- tetragonal Rb$_2$TeBrCl$_5$ (space group I4mm): MACE-MPA-0 (machine-learned potential) average volume per atom 34.2 Å³ per atom
- rhombohedral ordered Cd$_{0.5}$Zn$_{0.5}$Te (space group R3m): PBE+D3(BJ) average volume per atom 31.9 Å³ per atom
- tetragonal barium strontium zirconium oxide (BaSrZr$_2$O$_6$) (space group I-42m): rigid-ion Morse (force field) average volume per atom 14.5 Å³ per atom
- ferroelectric NbLiO$_3$ (space group R3c): MACE-MPA-0 (machine-learned potential) average volume per atom 11.2 Å³ per atom; vs measured: volume = 10.62 Å³/atom (293 K, diffraction)
- tetragonal barium hafnium oxide (Ba$_2$HfO$_4$) (space group I4/mmm): PBE average volume per atom 16.9 Å³ per atom
- monoclinic ordered MoTe$_{1.5}$S$_{0.5}$ (space group Cm): r²SCAN+rVV10 average volume per atom 23.9 Å³ per atom
- MgCdCl₂Br₂ (space group Cm, #8): PET-OMAD-S+D3(BJ) (machine-learned potential) average volume per atom 24.1 Å³ per atom
- CuPt-ordered Ga$_{0.5}$Al$_{0.5}$As (space group R3m): PET-OMAD-S (machine-learned potential) average volume per atom 22.8 Å³ per atom
- tetragonal intermetallic AgPt (space group P4/mmm): EAM (force field) average volume per atom 15.3 Å³ per atom
- hexagonal ordered AlTe$_{0.5}$Se$_{0.5}$ (space group P-6m2): LDA+SOC average volume per atom 26.8 Å³ per atom
- Ge3Si5 (space group Cm): PBE average volume per atom 21.6 Å³ per atom
- monoclinic Te$_{11}$Se (space group C2): r²SCAN+D3(BJ)-ATM average volume per atom 34.2 Å³ per atom